Computed values

formula  symmetry  case  method  result  experiment
distrontium germanide (Sr2Ge)  #225  -  DFT (r2SCAN)  mean atomic volume 37.2 Å³/atom  Sr2Ge (Pnma): volume = 33.67 Å³/atom (diffraction)
lithium metagermanate (Li2GeO3)  #36  -  DFT (r2SCAN)  mean atomic volume 10.6 Å³/atom  volume = 10.66 Å³/atom (diffraction)
ThGe2  Cmmm  (100) surface  r²SCAN+rVV10  surface energy 1.31 J/m^2  -
La3Pd4Zn4  Immm  -  DFT (r2SCAN)  crystallographic density Dx 8.13 g/cc; decomposition energy ΔEd (compound minus competing phases) -10 meV/atom; energy of cohesion 3.82 eV/atom; density of states at the Fermi level 0.49 per eV per atom  -